Calculated properties

compound & symmetry & case & theory & remark & highest zone-center phonon [cm-1] & experimental value \\
\hline
orthorhombic AlCu5 & Cmmm & lattice fixed to that of Ni5Al & EAM (force field) & without LO-TO splitting & 339 & - \\
cubic GaCuPdIr & F-43m & - & HSEsol+SOC & without LO-TO splitting & 223 & - \\
cubic AgPtZrMg & F-43m & - & PET-OMAD-S (machine-learned potential) & without LO-TO splitting & 258 & - \\
MgNi2Al & P4/mmm & +2.25% uniaxial strain along [110] & DFT (PBEsol) & without LO-TO splitting & 331 & - \\
monoclinic ordered Hg0.25Zn0.75S & Cm & P = 1.5 GPa & HSE06 hybrid DFT & without LO-TO splitting & 338 & - \\
Gd3GaO & Pm-3m & - & HSE12s & not the ground state; without LO-TO splitting & 346 & - \\
orthorhombic FeS2 & - & -0.75% (001) biaxial strain & DFT (PBEsol) & without LO-TO splitting & 491 & unstrained FeS2 (Pnnm): highest zone-centre phonon = 455 cm⁻¹ (Raman scattering) \\
tetragonal VO & P4/nmm & strained +1.5% in shear between [100] and [001] & HSE06 hybrid DFT & without LO-TO splitting & 556 & - \\
tetragonal CuBa4LiC2O10 & I-42m & uniaxially strained by +1.5% along [100] & DFT (PBEsol) & without LO-TO splitting & 1440 & - \\
full-Heusler GaMnCo2 & - & - & SevenNet-l3i5 (machine-learned potential) & without LO-TO splitting & 240 & GaMnCo2 (Fm-3m): highest zone-centre phonon = 260 cm⁻¹ (film, room-temperature infrared reflectance and transmittance) \\
hexagonal GaInO3 & - & +0.8% (11-20) biaxial strain & DFT (PBEsol) & without LO-TO splitting & 635 & - \\
ZnPd2Cu & Fm-3m & +1.6% biaxial strain in the (110) plane, other dimensions held & DFT (PBEsol) & without LO-TO splitting & 210 & - \\